First-principles data

* cobalt disilicide (R-3m), under -2.25% of biaxial strain in the (111) plane: DFT-PBEsol unit-cell parameter a 3.672 angstrom, c lattice constant 9.393 angstrom
* Cd3Se2Te (Cmc21): bond-order (force field) atomic volume 29.6 A^3/atom
* FeB-type titanium monosilicide, (010)-oriented surface, 3.6 Å film: DFT-PBE (remark: doubtful: it includes the strain energy of another functional's geometry) surface formation energy 1.96 J/m2
* H4TiZr (C2/m), neutral C interstitial (C_i), 24-atom cell: WC electronic DOS in a window of about ±0.4 eV centered on the Fermi energy 0.372 states/eV per atom
* HgTe5Zn4 (R3m), Al incorporated on the Zn sublattice (AlZn) (site 4 of 4), 8.33% Al: DFT-PBE unit-cell parameter a 4.486 angstrom, c lattice constant 54.06 angstrom, mean distance between the dopant and its 4 nearest neighbours 2.706 angstrom, change in average atomic volume 1.500 %
* Nb3Te4 (P63/m), neutral Te on the Nb site (TeNb), 28-atom cell, Nb-rich: MACE-MPA-0 (machine-learned potential) E_f 3.16 eV
* Sc2SeTe2 (R-3m): optB86b-vdW electronic DOS in a window of about ±0.2 eV centered on the Fermi energy 0.075 states/eV per atom
* Co2NiSi6 (C2/m), Zn incorporated on the Si sublattice (ZnSi) (next to 4 Co), 1 in 24: DFT-r2SCAN electronic DOS in a window of about ±0.4 eV centered on the Fermi energy 0.274 states/eV per atom
* HfO4Sn (Cmmm), (010)-oriented surface, 13.6 Å film: DFT (LDA) electron affinity (EA) 5.95 eV
* iron monoselenide (P4/nmm): rev-vdW-DF2 (remark: doubtful) atomic volume 18.2 A^3/atom [lab value: volume 19.66 Å³/atom (295 K, diffraction)]
* Se8Sn3Zr (P-3m1): PBE+D3(BJ) atomic volume 25.2 A^3/atom
* Co2Ru (P-3m1), (0001)-oriented surface, 6.2 Å film: vdW-DF-C09 net spin moment 0.93 μ_B/atom